DFT results

With LDA, we obtain for Co4Al3Si (P4/mmm) a density of states within about 0.2 eV of the Fermi level of 0.717 states/eV per atom, a spin polarisation near the Fermi level of 2.59 % and a largest spin moment on one atom of 0.137 μB.

Calculations on ordered Ge₀.₆₂₅Si₀.₃₇₅ (R3m) (+1.2% [112̄0] uniaxial strain) with HSEsol (remark: without LO-TO splitting) yield a top optical phonon of 420 cm-1.

With r2SCAN+D3(BJ)-ATM, we obtain for RbLiI2 (Immm) a mean electron mass of 0.35 m_e.

Calculations on MgGaAlSeSTe2 (P1) with evGW@r2SCAN yield a calculated smallest direct gap of 3.594 eV.

With r2SCAN, we obtain for V (Im-3m) (+1.5% uniaxial strain along [111], other dimensions held) a mean distance to the nearest neighbour of 2.586 Å, a shortest distance from V to its first shell of neighbours of 2.586 Å and a longest distance from V to its first shell of neighbours of 2.621 Å.

With HSE06, we obtain for MnNb₈ (I4/mmm) a density of states within about 0.2 eV of the Fermi level of 0.933 states/eV per atom.

With TASK, we obtain for In₂Al₂PAsSb₂ (Fmm2) a calculated band gap of 0.98 eV.

Calculations on BaKAuF6 (C2) (on the lattice of BaAgAuF6) with r2SCAN yield a calculated smallest direct gap of 1.951 eV.

Calculations on InPb₃O (Pm3̄m) with PBEsol yield an energy of formation of -0.30 eV/atom.

With PET-OMat-S (machine-learned potential), we obtain for ZnSiN₂ (R3m) (pressurized to 9 GPa) a volume of 10.2 Å³/atom.

In experiments on Co4N (Pm-3m), the ordered moment is 1.75 μB (film, for Co, 17 K, polarised neutron reflectivity at 0.5 T). With AM05, we obtain for gamma′-Co₄N a density of states within about 0.2 eV of the Fermi level of 1.353 states/eV per atom, a spin polarisation near the Fermi level of -78.27 % and a largest spin moment on one atom of 1.893 μB.

Calculations on PdAg7 (Fm-3m) with MACE-MPA-0 (machine-learned potential) (remark: without LO-TO splitting) yield a top optical phonon of 159 cm-1.